[DFT-PBEsol] BN₂Sc [P3m1] (remark: doubtful: the cell is unstable against strain in DFT): elastic constant C11 = -222.2 GPa, elastic constant C12 = 535.5 GPa, elastic constant C13 = 150.2 GPa, elastic constant C33 = 415.5 GPa, elastic constant C44 = -124.7 GPa
[DFT (LDA)] SrCdO2 [R-3m], on the lattice of SrCaO2: elastic constant C11 = 175.8 GPa, elastic constant C12 = 94.12 GPa, elastic constant C13 = 68.05 GPa, elastic constant C33 = 180.2 GPa, elastic constant C44 = 32.69 GPa
[SevenNet-0 (machine-learned potential)] bct Sn [I4/mmm]: elastic constant C11 = 46.29 GPa, elastic constant C12 = 50.71 GPa, elastic constant C13 = 45.80 GPa, elastic constant C33 = 55.46 GPa, elastic constant C44 = 2.86 GPa
[PET-OMAD-S (machine-learned potential)] Cd₂Zn [I4/mmm]: elastic constant C11 = 64.89 GPa, elastic constant C12 = 77.88 GPa, elastic constant C13 = 45.13 GPa, elastic constant C33 = 97.09 GPa, elastic constant C44 = -7.14 GPa
[vdW-DF] red copper oxide (Cu₂O) [Pn-3m]: elastic constant C11 = 88.33 GPa, elastic constant C12 = 83.11 GPa, elastic constant C44 = -0.42 GPa; vs experiment: C11 = 121 GPa (cuprite, simple cubic, quoted earlier experiment), C12 = 108.6 GPa (cuprite, 293 K), C44 = 10.9 GPa (4 K, ultrasonic pulse echo)
[MACE-MPA-0 (machine-learned potential)] lanthanum lutetium oxide (LaLuO₃) [P3m1]: elastic constant C11 = 177.8 GPa, elastic constant C12 = 144.5 GPa, elastic constant C13 = 87.78 GPa, elastic constant C33 = 150.1 GPa, elastic constant C44 = 63.19 GPa
[EAM (force field)] Al₃Cu₂Ni [P-3m1]: elastic constant C11 = 116.5 GPa, elastic constant C12 = 51.84 GPa, elastic constant C13 = 31.19 GPa, elastic constant C33 = 136.5 GPa, elastic constant C44 = 11.98 GPa
[PET-OMat-S (machine-learned potential)] AgZn [P4/mmm] (remark: doubtful: it relaxed to a cell whose proportions differ from the given one's by over 8%): elastic constant C11 = 96.19 GPa, elastic constant C12 = 76.74 GPa, elastic constant C13 = 86.05 GPa, elastic constant C33 = 82.83 GPa, elastic constant C44 = 54.50 GPa
[DFT-PBE] CMoTi [R3m] (remark: doubtful: the cell is unstable against strain in DFT): elastic constant C11 = 328.1 GPa, elastic constant C12 = 103.3 GPa, elastic constant C13 = 151.4 GPa, elastic constant C33 = 296.4 GPa, elastic constant C44 = -38.15 GPa
[PBE+D3] P₂PbSi [P3m1] (remark: doubtful: the cell is unstable against strain in DFT): elastic constant C11 = 100.8 GPa, elastic constant C12 = 27.32 GPa, elastic constant C13 = 4.30 GPa, elastic constant C33 = 33.13 GPa, elastic constant C44 = -6.95 GPa
[SevenNet-l3i5 (machine-learned potential)] AsGaIn₂N₄ [I-4]: elastic constant C11 = 155.8 GPa, elastic constant C12 = 114.4 GPa, elastic constant C13 = 107.2 GPa, elastic constant C33 = 165.4 GPa, elastic constant C44 = -193.7 GPa
[PET-MAD-S 1.6 (machine-learned potential)] In₂S₂Te [I4/mmm]: elastic constant C11 = 27.43 GPa, elastic constant C12 = 97.58 GPa, elastic constant C13 = 54.59 GPa, elastic constant C33 = 72.12 GPa, elastic constant C44 = -11.92 GPa
[rev-vdW-DF2] elemental tantalum (Ta) [Fm-3m] (remark: doubtful: the cell is unstable against strain in DFT): elastic constant C11 = 112.0 GPa, elastic constant C12 = 242.2 GPa, elastic constant C44 = 53.51 GPa
[DFT-PBEsol] CsBaI3 [Pm-3m], on the lattice of CsPbI3: elastic constant C11 = 67.52 GPa, elastic constant C12 = 6.66 GPa, elastic constant C44 = 0.21 GPa
[PET-MAD-S 1.6 (machine-learned potential)] molybdenum (Mo) [Fm-3m] (remark: doubtful: the cell is unstable against strain in DFT): elastic constant C11 = 76.72 GPa, elastic constant C12 = 206.1 GPa, elastic constant C44 = -39.91 GPa
[SevenNet-0 (machine-learned potential)] LaO₂S₂Ta [R-3m]: elastic constant C11 = 291.8 GPa, elastic constant C12 = 211.9 GPa, elastic constant C13 = 20.33 GPa, elastic constant C33 = 128.6 GPa, elastic constant C44 = -1.29 GPa
[DFT (LDA)] cubic disilver oxide (remark: doubtful): elastic constant C11 = 99.46 GPa, elastic constant C12 = 100.8 GPa, elastic constant C44 = -5.03 GPa
[DFT-PBE] rock salt titanium(III) nitride [Fm-3m] (remark: doubtful): elastic constant C11 = 577.1 GPa, Poisson's ratio (Hill average) = 0.227, longitudinal speed of sound in a polycrystal = 9.891 km/s; vs experiment: C11 = 625 GPa (cubic), Poisson's ratio = 0.25, longitudinal speed of sound = 9.4 km/s (Brillouin scattering)
[PET-OMat-S (machine-learned potential)] AlCu [Pm-3m]: elastic constant C11 = 115.4 GPa, elastic constant C12 = 123.4 GPa, elastic constant C44 = 55.91 GPa
[SevenNet-l3i5 (machine-learned potential)] InO₆Pb₂Re [Fm-3m]: elastic constant C11 = 221.7 GPa, elastic constant C12 = 92.43 GPa, elastic constant C44 = -54.58 GPa
[DFT (LDA)] HfC [Fm-3m], on the lattice of NbC (remark: doubtful): elastic constant C11 = 886.1 GPa, Poisson's ratio (Hill average) = 0.244, longitudinal speed of sound in a polycrystal = 7.100 km/s; vs experiment: unstrained HfC (B1 NaCl, Fm-3m): C11 = 500 GPa (298 K); unstrained HfC (rock salt, Fm-3m): Poisson's ratio = 0.17
[DFT-PBE] BLiSe₂ [R3m] (remark: doubtful: the cell is unstable against strain in DFT): elastic constant C11 = 18.58 GPa, elastic constant C12 = 108.1 GPa, elastic constant C13 = 16.68 GPa, elastic constant C33 = 85.55 GPa, elastic constant C44 = 8.43 GPa
[DFT (LDA)] BrFNa [I4/mmm] (remark: doubtful: the cell is unstable against strain in DFT): elastic constant C11 = 77.89 GPa, elastic constant C12 = 4.92 GPa, elastic constant C13 = 15.95 GPa, elastic constant C33 = 107.3 GPa, elastic constant C44 = -13.81 GPa
[SevenNet-0 (machine-learned potential)] CuSbSe2 [R-3m]: elastic constant C11 = 73.30 GPa, elastic constant C12 = 86.45 GPa, elastic constant C13 = 54.77 GPa, elastic constant C33 = 89.51 GPa, elastic constant C44 = 12.28 GPa